Computed values

crystal, symmetry, system, functional, cell volume per atom [Å3/atom], experiment
MnTe2, "P-3m1, trigonal", -, DFT-LDA, 23.6, MnTe2 (Pa-3): volume 27.89 Å³/atom (diffraction)
Mg4CdHgBe2Se8, "Pm, monoclinic", -, r2SCAN meta-GGA, 24.6, -
CdB2O4, "I4/m, tetragonal", -, DFT (PBEsol), 10.3, -
LuScTe2, P-3m1, -, r2SCAN meta-GGA, 26.4, -
Ta2Cr, "I4/mmm, tetragonal", -, HSEsol+SOC, 15.5, -
pyrite PtN2, -, (001) in-plane biaxial strain of +1.6%, DFT-LDA, 9.3, -
UCo3, "R-3m, rhombohedral", (0001) in-plane biaxial strain of +1.5%, DFT-LDA, 12.6, -
NiAs-type MgTe, -, uniaxial strain ε = +1% along [1-100], DFT-LDA, 25.7, unstrained MgTe (P63mc): volume 33.00 Å³/atom (diffraction)
NiAs-type PtBi, -, -, AM05, 22.6, volume 22.13 Å³/atom (diffraction)
Sc2InN, R-3m, -, r2SCAN meta-GGA, 17.2, -
Ca3SiO, "Imma, orthorhombic", -, HSE06 hybrid DFT, 20.9, Ca3SiO (Pnma): volume 20.98 Å³/atom (diffraction)
Ca3Ga2O6, I4/mmm, -1% uniaxial strain along [100], DFT (PBEsol), 12.2, -
ZnSc2GeO6, "P4/mmm, tetragonal", -, DFT (PBEsol), 10.5, -
D024 TiPt3, "P63/mmc, hexagonal", (10-10) in-plane biaxial strain of +1.5%, DFT (PBEsol), 15.1, unstrained TiPt3 (P-3m1): volume 14.61 Å³/atom (diffraction)
C10H6As4O4, "Fmmm, orthorhombic", (001) in-plane biaxial strain of +1.2%, HSE06+D3(BJ), 14.7, -
Mg2YWO6, "R3, rhombohedral", -, SevenNet-0 (machine-learned potential), 11.9, -